| Compound | Space group | experiment | Method | Volume [Å³ per atom] |
|---|---|---|---|---|
| C15 MgCu2 | - | volume = 14.42 Å³/atom (diffraction) | DFT (r2SCAN) | 14 |
| SrHgSn | P6_3mc | - | DFT (r2SCAN) | 29 |
| Zn2Fe(PO4)2 | P-3 | - | r2SCAN+U | 12 |
| PtGa | Pnma | - | DFT (r2SCAN) | 17 |
| Ca2NbN3 | P-1 | - | DFT (r2SCAN) | 13 |
| AcGaO | Cmcm | - | r2SCAN+rVV10 | 23 |
| terbium niobate (TbNbO4) | C2/c | volume = 12.99 Å³/atom (296 K, diffraction) | DFT (r2SCAN) | 12 |
| RbNaSiO3 | P21 | - | r2SCAN+rVV10 | 14 |
| Li4PCl | I4_1/a | - | r2SCAN+rVV10 | 17 |
| Cs2YAcO4 | P3m1 | - | DFT-PBEsol | 20 |
| Na8Ga26N25 | P3m1 | - | DFT (r2SCAN) | 14 |
| ruthenium dioxide (RuO2) | P4_2/mnm | volume = 10.46 Å³/atom (diffraction) | DFT (r2SCAN) | 10 |
| uranyl metavanadate (UV2O8) | C2/m | UV2O8 (Pnma): volume = 15.90 Å³/atom (diffraction) | r2SCAN+rVV10 | 13 |
| AlTeBr3Cl4 | P2_13 | - | HSE06+D3 | 33 |
| Ca4AgSi4 | Immm | - | DFT (r2SCAN) | 23 |
| LiMgNb3O9 | P3c1 | - | DFT (r2SCAN) | 12 |
| LiRhN | P-6m2 | - | DFT-PBEsol | 12 |
| MoIn4S2 | P3m1 | - | r2SCAN+rVV10 | 23 |
| sodium alanate (NaAlH4) | I-4 | NaAlH4 (I41/a): volume = 11.92 Å³/atom (diffraction) | DFT-PBEsol | 14 |
| K2CaGe2Te2O12 | C2/m | - | HSE06+D3 | 13 |
| K2Sr2OI4 | Ibam | - | r2SCAN+rVV10 | 36 |
| CAs2O5 | P212121 | - | r2SCAN+rVV10 | 16 |
| SrNi2Sb2 | I4/mmm | - | r2SCAN+rVV10 | 21 |
| Li5Si2 | R-3m | - | DFT (r2SCAN) | 14 |
| LaTiSi3 | P6_3/mmc | - | DFT (r2SCAN) | 19 |
| Ba3Si3F2 | Cmcm | - | DFT (r2SCAN) | 26 |
| K2BaSbH | P4/mmm | - | hybrid DFT (HSE06) | 32 |
| CaYH4 | P4/mmm | - | DFT (r2SCAN) | 12 |
| Ba2TiO4 | Fmm2 | Ba2TiO4 (P21/c): volume = 17.61 Å³/atom (diffraction) | DFT (r2SCAN) | 15 |
| LiSc(CN2)2 | C2/m | - | hybrid DFT (HSE06) | 11 |
| BiHg2F5 | Pmc2_1 | - | DFT (r2SCAN) | 19 |
| Lu2(O2)F4 | P-1 | - | DFT (r2SCAN) | 14 |